Computed values

r²SCAN-L gives sperrylite (PtAs2) a volume of 18.5 Å³/atom. Experiment gives PtAs2 (Pa-3) a volume of 17.70 Å³/atom (diffraction).

HSE06+D3 predicts that rhombohedral In(OH)3 (R-3, no. 148) has a volume of 8.9 Å³/atom.

r²SCAN+D3 predicts that stephanite (Ag5SbS4) has a volume of 20.5 Å³/atom. Measurements on it find a volume of 20.80 Å³/atom (diffraction).

BEEF-vdW predicts that LBO (LiB3O5) has a volume of 9.2 Å³/atom. As measured, it has a volume of 9.11 Å³/atom (198 K, diffraction).

LDA predicts that cubic CoPt3 (Pm-3m, no. 221) has a volume of 13.7 Å³/atom. Measurements on it find a volume of 14.06 Å³/atom (diffraction).

BEEF-vdW predicts that tetragonal Pb4Ga4GeS12 (P-421c, no. 114) has a volume of 25.5 Å³/atom. In experiments on it, the volume is 23.43 Å³/atom (293 K, diffraction).

r²SCAN predicts that alpha-Cr has a volume of 13.0 Å³/atom. As measured, it has a volume of 11.99 Å³/atom (diffraction).

vdW-DF2 gives α-Li3N a volume of 11.2 Å³/atom. In the lab, it shows a volume of 11.36 Å³/atom (diffraction).

vdW-DF3-opt2 predicts that orthorhombic PdGe has a volume of 16.2 Å³/atom. Measurements on it find a volume of 15.75 Å³/atom (diffraction).

optB88-vdW predicts that tetragonal BaCuTeF (P4/nmm, no. 129) has a volume of 23.1 Å³/atom.

r²SCAN0 gives B2 CoAl a volume of 12.3 Å³/atom.

RPBE predicts that BaPd(IO3)4 (P1) (remark: it relaxed far from the starting structure) has a volume of 20.8 Å³/atom. In the lab, it shows a volume of 16.60 Å³/atom (293 K, diffraction).

r²SCAN+rVV10 predicts that ferroelectric NaNO2 has a volume of 12.6 Å³/atom. Measurements on it find a volume of 13.83 Å³/atom (diffraction).

vdW-DF-cx predicts that orthorhombic CsYZnSe3 (Cmcm, no. 63) has a volume of 29.2 Å³/atom. As measured, it has a volume of 29.82 Å³/atom (153 K, diffraction).

RPBE gives trigonal Rb2ZrF6 (P-3m1, no. 164) a volume of 20.8 Å³/atom. In the lab, Rb2ZrF6 (P-3m1) shows a volume of 17.60 Å³/atom (diffraction).

r²SCAN+rVV10 predicts that rock-salt SrTe has a volume of 37.0 Å³/atom.

OFR2 gives spinel CdCr2Se4 (Fd-3m, no. 227) a volume of 21.9 Å³/atom. Experimentally, it has a volume of 22.07 Å³/atom (diffraction).

rVV10 gives half-Heusler DyNiSb a volume of 21.8 Å³/atom. In the lab, DyNiSb (F-43m) shows a volume of 20.92 Å³/atom (diffraction).

optB86b-vdW predicts that orthorhombic SrTa2O6 (Pnma, no. 62) has a volume of 13.2 Å³/atom. Measurements on SrTa2O6 (Pnma) find a volume of 13.12 Å³/atom (diffraction).

optB86b-vdW predicts that KY(TeO3)2 (Pnma) has a volume of 17.1 Å³/atom. In experiments on it, the volume is 17.39 Å³/atom (298 K, diffraction).

PBE+D3 predicts that hexagonal Sc5Pb3 (P63/mcm, no. 193) has a volume of 23.5 Å³/atom. In experiments on Sc5Pb3 (P63/mcm), the volume is 23.90 Å³/atom (diffraction).

optB86b-vdW gives tetragonal Ti2Ag (I4/mmm, no. 139) a volume of 16.9 Å³/atom.

PET-MAD (a learned potential that was trained on r²SCAN), at its own relaxed structure and not DFT's predicts that Pd2TiIn (Fm-3m) has a volume of 16.4 Å³/atom.

rVV10 gives cubic ErPdBi (F-43m, no. 216) a volume of 25.6 Å³/atom.

HSE06+D3 predicts that tetragonal U3Si has a volume of 18.1 Å³/atom. In the lab, it shows a volume of 19.77 Å³/atom (diffraction).

r²SCAN predicts that orthorhombic SrMgSnSe4 (Fdd2, no. 43) has a volume of 29.3 Å³/atom. When it is measured, the volume is 28.47 Å³/atom (293 K, diffraction).

PBEsol gives CsCeCdSe3 (Cmcm) a volume of 32.2 Å³/atom. Measurements on it find a volume of 32.91 Å³/atom (153 K, diffraction).

HSE06 predicts that wurtzite InN has a volume of 15.4 Å³/atom. Measurements on InN (P63mc) find a volume of 15.39 Å³/atom (diffraction).

revPBE+D3 gives orthorhombic Cs2Ba3(P2O7)2 (P212121, no. 19) a volume of 18.1 Å³/atom. When it is measured, the volume is 17.60 Å³/atom (296 K, diffraction).

B3LYP predicts that monoclinic ErCl3 (C2/m, no. 12) (remark: it relaxed far from the starting structure) has a volume of 45.0 Å³/atom.

r²SCAN+D4 gives W5Si3-type Cr5Si3 a volume of 12.0 Å³/atom. Measurements on it find a volume of 12.18 Å³/atom (diffraction).

r²SCAN+rVV10 predicts that Heusler Mn2VAl has a volume of 13.7 Å³/atom.